Computed values

Task: estimate the PET-OMAD-S (machine-learned potential) result for millerite (NiS) in R3m.
Answer: cell volume per atom 13.2 Å³/atom
Experiment gives it a volume of 13.96 Å³/atom (diffraction).

Q: What does r2SCAN+SOC give for LuCu4In in F-43m?
A: The cell volume per atom is 14.9 Å³/atom.

Q: What does MACE-MPA-0 (machine-learned potential) give for RbAu2PSe4 in I222 (remark: without LO-TO splitting)?
A: The highest phonon wavenumber at q = 0 (without LO–TO splitting) is 349 1/cm.

Q: What does DFT-PBEsol give for alpha-CuGaO<sub>2</sub>?
A: The Hill-averaged shear modulus G<sub>H</sub> is 61.77 GPa, the modulus of elasticity (Hill average) is 164.9 GPa, the elastic stiffness coefficient c<sub>11</sub> is 242.8 GPa, the elastic stiffness coefficient c<sub>12</sub> is 86.74 GPa and the elastic stiffness coefficient c<sub>13</sub> is 107.0 GPa.